Q: What does r²SCAN give for Al3Ga2YN6 (P3m1) (remark: without LO-TO splitting)?
A: The highest zone-center phonon is 843 cm⁻¹.

Q: What does MACE-MPA-0+D3(BJ) (machine-learned potential) give for Hg6S2SeTe3 (Cm)?
A: The volume is 31.1 Å³ per atom.

Task: estimate the revPBE result for CuTa (R-3m).
Answer: formation energy 0.26 eV per atom

Q: What does GGA-PBEsol give for a nanosheet of VTiO4?
A: The formation energy is -2.55 eV per atom.

Q: What does PBE+D3(BJ) give for ScSbSe2Te (R3m) (-0.8% biaxial strain in the (0001) plane)?
A: The lattice constant a is 3.946 Å, the lattice constant c is 57.98 Å, the density is 5.763 g/cm³, the mean distance to the nearest neighbour is 2.810 Å, the shortest distance from Se to its first shell of neighbours is 2.635 Å and the longest distance from Se to its first shell of neighbours is 2.968 Å.

Task: estimate the PBE+D3(BJ) result for InGa3SeS3 (P3m1).
Answer: elastic constant C13 10.45 GPa, elastic constant C33 38.42 GPa and elastic constant C44 9.33 GPa

Task: estimate the r²SCAN result for NiO (P42/mmc) (-2% uniaxial strain along [100]).
Answer: energy relative to the unstrained cell 3.389 meV/atom and uniaxial stress, positive in tension -5.568 GPa

Task: estimate the vdW-DF-cx result for SnTiTe4 (P2/m) (+1% uniaxial strain along [010]).
Answer: density of states within about 0.2 eV of the Fermi level 0.536 states/eV per atom

Task: estimate the PET-MAD-S 1.6 (machine-learned potential) result for Ga2BAsSb2 (P3m1).
Answer: volume 23.1 Å³ per atom

Q: What does r²SCAN give for MgNaSb (P4/nmm)?
A: The density is 3.412 g/cm³, the mean distance to the nearest neighbour is 2.985 Å, the lattice constant a is 4.642 Å, the lattice constant c is 7.637 Å and the mean distance from the Sb site to its 9 nearest neighbours is 3.164 Å.
As measured, it has a = 4.653, c = 7.64 Å (diffraction).

Task: estimate the MACE-MPA-0 (machine-learned potential) result for Zr2SrBaO6 (Cmcm) (-1.6% biaxial strain in the (001) plane).
Answer: energy relative to the unstrained cell 6.632 meV/atom and mean in-plane stress, positive in tension -4.487 GPa

Task: estimate the SevenNet-l3i5+D3(BJ) (machine-learned potential) result for Pb2SiGeO8 (Pm).
Answer: bulk modulus 139 GPa

Task: estimate the r²SCAN result for RuMoSi (F-43m) (remark: without LO-TO splitting).
Answer: highest zone-center phonon 312 cm⁻¹

Task: estimate the HSEsol result for a sheet of MoSSe.
Answer: calculated band gap 2.24 eV

Task: estimate the optB88-vdW result for TaHf2Y (Pmm2).
Answer: density of states within about 0.2 eV of the Fermi level 0.991 states/eV per atom and mean Fermi velocity 2.733 10⁵ m/s

Task: estimate the MACE-MPA-0 (machine-learned potential) result for Nb3CS2 (P-3m1).
Answer: bulk modulus 167 GPa